First-principles data

According to r2SCAN, triclinic Ba5Ru6O24 in P-1 (remark: the magnetic order is undecided) has a magnetization M of 0.17 μ_B/atom.

At the r2SCAN level, SrLaAlTiO6 in I-4 shows a calculated lowest direct bandgap of 3.41 eV.

According to HSEsol, zincospiroffite (Zn2Te3O8) has a calculated bandgap of 4.80 eV. Measurements on it find a band gap of 3.75 eV (single crystal, optical absorption).

At the the study of adsorption in BEEF-vdW (on RPBE's structures) level, a (01-12)-oriented rhombohedral Ag8ZnAl7O16 surface in R-3m (slab: large) shows a standard deviation of the oxygen adsorption energy over the BEEF-vdW ensemble of 0.12 eV, a standard deviation σ_BEEF of the binding energy of adsorbed OOH of 0.34 eV and a Bayesian error estimate (BEEF-vdW) for the difference in oxygen and OOH adsorption energies of 0.29 eV.

At the r2SCAN level, orthorhombic V2Pd in Fmmm shows a magnetization M of 0.00 μ_B/atom.

According to PBE0, trigonal LiPbGaF6 in P-31c has a magnetization M of 0.00 μ_B/atom.

According to r2SCAN, interstitial He in CaTi6C3O6 in P-31m has a binding energy for single-He insertion of -0.30 eV, an effective volume of one added helium atom of 2.4 Å³ and a change in total magnetic moment of the cell on adding one He atom of 0.00 Bohr magnetons.

According to HSE06, K2BiNbO6 in Fm-3m has a calculated lowest direct bandgap of 1.98 eV and a calculated energy gap including spin-orbit interaction of 2.00 eV.

At the the study of adsorption in HSE06+D4 (starting from r2SCAN's structures) level, a (110)-oriented cubic ScNiAs surface in F-43m shows an E_ads(H) from HSE06+D4 of -1.29 eV.

At the r2SCAN level, cubic Mg6HfO8 in Fm-3m shows a magnetization M of 0.00 μ_B/atom.

According to r2SCAN, Ta6Au3N2 in P63/mcm has a bulk elastic modulus of 228 GPa.

According to the study of a defect (r2SCAN, along one configuration coordinate), As_Se in tetragonal SrLa2Se4 in I-42d has a width of the acceptor-related luminescence band at room temperature of 0.40 eV and a defect Huang-Rhys factor S of 30.2.

At the r2SCAN level, cubic MnRu3Ga4 in Im-3m shows a maximum local magnetic moment of 3.56 Bohr magnetons, a μ_0M_s of 0.00 T, a magnitude of the spin polarisation P at the Fermi energy of 0.00 % and a min(E_non-FM) − EFM of -234.1 meV per magnetic atom.

According to r2SCAN, triclinic SrCaYBiO6 in P-1 has a ΔHf of -2.66 eV atom⁻¹.

According to r2SCAN+rVV10, tetragonal Cs2Ir8BeAl5Ge2 in I4/mmm has a shear modulus of 46 GPa and a modulus of elasticity of 110 GPa.

At the r2SCAN level, rhombohedral Nd2Ir2O7 (neodymium iridate) in R-3 shows a V/N of 12.4 Å³ per atom.

At the r2SCAN level, orthorhombic BaGe (barium monogermanide) in P2_12_12_1 shows a magnetization M of 0.00 μ_B/atom.

At the r2SCAN+rVV10 level, Ga2Al3Sb5 in Imm2 shows a shear modulus of 33 GPa and a modulus of elasticity of 84 GPa.

According to HSE06, monoclinic In2O3 (indium(III) oxide) in C2/m has a calculated bandgap of 2.56 eV. Experimentally, In2O3 (Ia-3) has a band gap of 2.8 eV (indirect).

According to optB88-vdW, trigonal BaMgBiI in P-3m1 has a ΔHf of -1.12 eV atom⁻¹.

According to r2SCAN+U ΔSCF, scaled to measurement, monoclinic BaSi2O2N2 in P2_1/c has an estimated E_abs (Ce³⁺, lowest 4f→5d) of 3.67 eV.

According to an estimate of Ce³⁺'s light (r2SCAN+U ΔSCF and a learned potential's force constants), LaC6N9 in Cmcm has an estimated Ce³⁺ Stokes shift of 0.49 eV and an estimated spectral width of each of the two luminescence bands of trivalent cerium at 300 K of 297 meV.

According to r2SCAN, a (111)-oriented cubic Li2HfAl surface in F-43m (remark: perhaps lowered by a distortion) has a specific surface energy of 1.03 J/m^2.

According to r2SCAN, LaAgPb2 in P4/mmm has a V/N of 27.6 Å³ per atom.